DFT results

1. cubic ZrO2 (Fm-3m), at 3 GPa: r²SCAN calculated minimum vertical band gap 4.397 eV; vs observed: ZrO2 (monoclinic, P21/c) at ambient pressure: smallest direct gap 5.3 eV (electron energy loss spectroscopy)
2. low-temperature lithium arsenate, ε<sub>biax</sub> = +0.5% in the (001) plane: GGA-PBE a 6.367 angstrom, b lattice parameter 5.473 angstrom, unit cell dimension c 5.014 angstrom, D<sub>calc</sub> 3.036 g/cc, ⟨d<sub>NN</sub>⟩ 1.820 angstrom, minimum first-shell distance around Li 1.960 angstrom; vs observed: Li3AsO4 (Pmn21): a = 6.276 Å (powder X-ray diffraction, on the paper's own axes); unstrained Li3AsO4 (orthorhombic, Pmn21): density 3.07 g/cm³ (288 K)
3. ordered Na<sub>2</sub>S<sub>0.5</sub>Se<sub>0.5</sub> (P4/mmm), ε<sub>biax</sub> = +2% in the (001) plane: PBE0@PBE calculated band gap 3.8 eV
4. HfZr<sub>2</sub>SiO<sub>8</sub> (Pmm2): GGA-PBEsol D<sub>calc</sub> 6.801 g/cc, ⟨d<sub>NN</sub>⟩ 1.983 angstrom, a 3.460 angstrom, b lattice parameter 3.477 angstrom, unit cell dimension c 10.49 angstrom, average Si-site bond length (4 nearest neighbors) 1.910 angstrom
5. InNbSe2Te2 (P-6m2, #187): LDA+SOC DOS within ~0.2 eV of E<sub>F</sub> 1.134 states/eV per atom
6. Ba<sub>2</sub>NbZrO<sub>6</sub> (P4/mmm): SCAN (remark: doubtful: it includes the strain energy of another functional's geometry) ΔE<sub>f</sub> -3.3 eV atom⁻¹
7. BaAlGeH (P3m1): HSE calculated band gap 1.2 eV
8. AuAgSn<sub>2</sub> (Pmma), cell parameters taken from AuCuSn<sub>2</sub>: GGA-PBEsol calculated band gap 0.0 eV